Simulation summary

Al₂TiTa (P4/mmm) (superlattice, 1/1 stacking) was studied in PBE+SOC, where its theoretical VBM–CBM gap equals 0.00 eV.
Ag₅Sr (P6/mmm) was studied in rSCAN, where its theoretical VBM–CBM gap equals 0.00 eV.
3R-InAgO₂ (+3.6% (0001) biaxial strain) was studied in PBEsol, where its lowest ω_opt(Γ) (< 0 if imaginary) equals 87.34 cm-1, its mean κ_lat (T = 300 K) equals 14.99 W/m·K, its κL perpendicular to c at room temperature equals 12.40 W/m·K, its κL,c(300 K) equals 20.18 W/m·K and its orientation-averaged phonon thermal conductivity at room temperature for isotopically pure material equals 15.07 W/m·K.
B2 AlCo (Pm3̄m) was studied in PBE (remark: without LO-TO splitting), where its highest-frequency Γ mode without LO–TO splitting equals 328 cm-1.
LaB₆ (Pm3̄m) (-2.4% equibiaxial strain in (001), other strain components zero) was studied in PBEsol, where its avg. NN distance rNN equals 1.810 Å, its distance from boron to the closest atom in its first coordination shell equals 1.604 Å and its distance from B to its farthest first-shell neighbor equals 1.737 Å.
In₂BP₂As (I4̄m2) was studied in LDA, where its elastic stiffness coefficient c33 equals 147.7 GPa, its elastic stiffness coefficient c44 equals 42.92 GPa, its Poisson's ratio νH in the Hill approximation equals 0.321, its empirical Vickers hardness estimate equals 5.239 GPa, its vL (polycrystal) equals 5.055 km s⁻¹ and its polycrystalline transverse sound velocity equals 2.594 km s⁻¹.
When Al (Fm-3m) at ambient pressure is measured, the volume is 16.41 Å³/atom (diffraction). face-centered cubic Al (at p = 3 GPa) was studied in PBE, where its average volume per atom equals 15.9 Å³/atom.
In the lab, TiO2 (I41/amd) shows a formation enthalpy of -939.7 kJ/mol (anatase, 298 K). Within SevenNet-0 (machine-learned potential), anatase TiO2 (I41/amd) is found to have an enthalpy of formation of -3.09 eV per atom.
Experimentally, unstrained SrTe (Fm-3m) has a smallest direct gap of 3.6 eV (optical spectroscopy). Within PW91, SrTe (Fm3̄m) (lattice fixed to that of BaTe) is found to have a theoretical smallest direct gap of 2.172 eV.
Experimentally, CdTe (P63mc) has a band gap of 1.47 eV (film, UV-Vis absorption). Within HSE06@PBE, wurtzite CdTe (P63mc) is found to have a theoretical VBM–CBM gap of 1.37 eV.
TaW (P4/mmm) (3 + 3 superlattice) was studied in r²SCAN, where its ρ0λ along c equals 10.74 10⁻¹⁶ Ω m².
Within GW (G₀W₀@PBE), rock-salt CaTe (Fm-3m) (-1% biaxial strain in the (001) plane) is found to have a theoretical smallest direct gap of 3.896 eV.
Experiment gives Ag (Fm-3m) a volume of 16.87 Å³/atom (diffraction). Within SCC-DFTB (tight binding), Ag (Im3̄m) is found to have an average volume per atom of 19.3 Å³/atom.
Within PET-OMAD-S (machine-learned potential), RuLaSi (P6₃/mmc) is found to have an enthalpy of formation of -0.61 eV per atom.
Within PBEsol, PdAuGaSb (P3m1) is found to have an average volume per atom of 19.5 Å³/atom.
In the lab, CaCN2 (R-3m) shows a formation enthalpy of -351 kJ/mol, or -0.9095 eV/atom (powder, 298 K, quoted from Barin's thermochemical tables). Within PBEsol, CaCN₂ (R3̄m) is found to have an enthalpy of formation of -0.96 eV per atom.
tetragonal LaC₂ (I4/mmm) (uniaxial [110] strain of -1%) was studied in PBEsol, where its DOS near EF (about ±0.2 eV) equals 0.332 states/eV per atom, its average electron speed at the Fermi level equals 7.381 10⁵ m/s, its free-carrier plasma energy averaged over all directions equals 5.835 eV, its orientationally averaged ρλ figure of merit equals 12.06 10⁻¹⁶ Ω m², its strain energy equals 0.883 meV per atom and its uniaxial stress (tension positive) equals -1.755 GPa.
BAlP2 (P-4m2) was studied in PBEsol, where its hole eff. mass (directional harmonic avg.) equals 0.313 m_e.
In the lab, unstrained RuNbSi (TiFeSi type, oI36, Ima2) shows a band gap of 0 eV (a metal, no gap). RuNbSi (F4̄3m) (lattice fixed to that of VRuSi) was studied in r²SCAN, where its theoretical VBM–CBM gap equals 0.00 eV.
Within PBE, TiGa3 (P4/mmm) (on the lattice of TiAl3) is found to have a DOS near EF (about ±0.2 eV) of 0.657 states/eV per atom and an average electron speed at the Fermi level of 4.548 10⁵ m/s.
As measured, SiC (3-layer polytype, F-43m) at ambient pressure has a highest zone-centre phonon of 795 cm⁻¹ (Raman). SiC (P3m1) (at 5 GPa) was studied in PBEsol (remark: without LO-TO splitting), where its highest-frequency Γ mode without LO–TO splitting equals 942 cm-1.
InI (Cmcm) (at p = 4 GPa) was studied in LDA (remark: doubtful: the gap is so narrow that the bands may be inverted), where its hole eff. mass (directional harmonic avg.) equals 0.081 m_e.
YSi2 (P6/mmm) was studied in PBEsol (remark: without LO-TO splitting), where its highest-frequency Γ mode without LO–TO splitting equals 418 cm-1.
In the lab, unstrained TaKO3 (perovskite, Pm-3m) shows an electron mass of 0.8 m_e (density-of-states, Seebeck coefficient). cubic perovskite TaKO₃ (-3.6% (001) biaxial strain) was studied in WC, where its electron band mass equals 0.38 m_e.